Q: What does PBEsol, Reuss's bound at 300 K give for K2NiF4-type AlNdCaO4 (I4mm, #107)?
A: The Reuss lower bound on the bulk modulus at T = 300 K from GGA-PBEsol is 162 GPa.

Task: estimate the r²SCAN+rVV10 result for GaGeS (R-3m).
Answer: volume 22.1 Å3/atom

Q: What does r²SCAN give for Cu2Sc3Y (P4/mmm, #123)?
A: The formation energy per atom is -0.13 eV/atom.

Q: What does anisotropic Eliashberg theory in PBEsol give for GaIr2Li (Fm-3m, #225)?
A: The superconducting critical temperature Tc (anisotropic Migdal–Eliashberg) is 2.1 K.

Task: estimate the r²SCAN result for TaCaRbO4 (R-3, #148).
Answer: static dielectric constant 6.3

Q: What does r²SCAN give for IrZr12Sb3 (P1, #1)?
A: The volumetric mass density is 7.56 g/cm3, the energy relative to the most stable decomposition products is 36 meV per atom, the cohesive energy is 5.74 eV/atom and the electronic DOS g(EF) is 0.91 per eV per atom.

Q: What does r²SCAN give for Ag3Li (P6_3/mmc, #194)?
A: The calculated bandgap is 0.00 eV.

Q: What does r²SCAN give for LiPtCu2 (P4/mmm)?
A: The lowest principal value of ρe-ph at 300 K from the r2SCAN functional is 4.24 uOhm cm, the resistivity ratio of the least conductive to the most conductive direction at the r2SCAN level is 1.03, the r2SCAN electron-phonon resistivity at 77 K in the Ziman approximation is 0.73 uOhm cm, the phonon-limited (1/ρ)(dρ/dT) at T = 300 K from r2SCAN is 0.365 % per K, the Drude relaxation time at 300 K (r2SCAN) is 22.4 fs and the unscreened plasma frequency ωp from the r²SCAN functional is 7.11 eV.

Q: What does r²SCAN, of the electrons alone, at long wavelengths give for Tl2GeF6 (Fm-3m, #225)?
A: The refractive index (RI) is 1.617 and the birefringence magnitude is 0.000.

Q: What does the Wannier-Mott model (on r²SCAN's masses and permittivity) give for SnBrF (P4/nmm, #129)?
A: The Wannier-Mott exciton radius is 10.6 angstrom and the Wannier-Mott exciton binding energy is 0.117 eV.

Q: What does r²SCAN give for RhOs (P-6m2, #187)?
A: The formation energy per atom is 0.06 eV/atom.

Q: What does r²SCAN give for Sn3Pt2PdAc3 (P-62m, #189)?
A: The formation energy per atom is -1.04 eV/atom.

Q: What does r²SCAN give for GaZn2CuTe4 (I-42m, #121)?
A: The volume is 27.9 Å3/atom.

Q: What does r²SCAN give for Al2ZnBaSi (I4mm, #107)?
A: The volume is 21.5 Å3/atom.

Q: What does r²SCAN+rVV10 give for TlSr (Pm-3m, #221)?
A: The formation energy per atom is -0.53 eV/atom.

Q: What does DD-r²SCANH with spin-orbit coupling give for Zn2Mo3O8 (P63mc)?
A: The DD-r²SCANH direct–fundamental gap difference Eg,dir − Eg is 0.00 eV.

Q: What does PBE give for NiSc (Pm-3m, #221) (wavelength: 800, thickness: 10)?
A: The chroma C* is 5, the solar absorptance of a flat surface is 43 %, the T_vis (10 nm film) is 39 % and the spectral width of the hyperbolic region is 0.00 eV.

Task: estimate the r²SCAN result for CoNa2H5 (P4/mmm, #123).
Answer: calculated EP at the smallest direct gap 0.00 eV and calculated energy of the absorption threshold above the fundamental gap 0.68 eV

Task: estimate the r²SCAN result for Nb2TaN5 (Cmcm, #63).
Answer: volumetric mass density 7.06 g/cm3, energy relative to the most stable decomposition products -2 meV per atom and cohesive energy 6.74 eV/atom

Task: estimate the r²SCAN+U result for MnCoF4 (R-3m, #166).
Answer: net magnetic moment μ 0.33 Bohr magnetons per atom

Task: estimate the r²SCAN+rVV10 result for ScLuS3 (Imm2, #44).
Answer: volumetric mass density 4.65 g/cm3 and cohesive energy 5.86 eV/atom

Task: estimate the r²SCAN+rVV10 result for BiKP2S6 (Pc, #7).
Answer: net magnetic moment μ 0.00 Bohr magnetons per atom

Q: What does r²SCAN give for AgBa2O3 (Immm, #71)?
A: The net magnetic moment μ is 0.00 Bohr magnetons per atom.

Task: estimate the HSE06 result for Lu2Se2ClF (Cmcm, #63).
Answer: calculated bandgap 3.24 eV

Task: estimate the r²SCAN+rVV10 result for K2Zn2O9S2 (I4, #79).
Answer: volumetric mass density 2.99 g/cm3, energy relative to the most stable decomposition products 62 meV per atom and cohesive energy 4.26 eV/atom

Task: estimate the r²SCAN+rVV10 result for Ca2Os2I (P63/mmc).
Answer: volume 26.3 Å3/atom

Task: estimate the r²SCAN+rVV10 result for InCsF3 (Fm-3m, #225).
Answer: shear modulus G 13.7 GPa and Young's modulus E 37 GPa

Task: estimate the LDA result for Ba2As (R-3m, #166).
Answer: net magnetic moment μ 0.00 Bohr magnetons per atom

Q: What does r²SCAN give for VS (P6_3/mmc, #194)?
A: The volume is 15.7 Å3/atom.
In experiments on VS (P63/mmc), the volume is 14.21 Å³/atom (diffraction).

Task: estimate the HSE06 result for PbC4O4 (C2/m).
Answer: calculated bandgap 2.39 eV

Task: estimate the r²SCAN result for layered perovskite TiLaLiO4 (temperature: 300).
Answer: maximum directional lattice thermal conductivity at 300 K from the Boltzmann transport equation with r2SCAN 7.40 W m⁻¹ K⁻¹, Tr(κL)/3 of the isotopically pure material at 300 K (BTE, r2SCAN functional) 6.59 W m⁻¹ K⁻¹, r2SCAN BTE 4ph share of heat-carrying phonon scattering at T = 300 K 8 % and phonon MFP at 50% of cumulative κL at 300 K from the Boltzmann transport equation with r2SCAN 11.9 nm

Q: What does r²SCAN give for SnPt3Ni3Te2 (I4mm, #107)?
A: The volumetric mass density is 12.11 g/cm3, the energy relative to the most stable decomposition products is 138 meV per atom, the cohesive energy is 4.49 eV/atom and the electronic DOS g(EF) is 0.34 per eV per atom.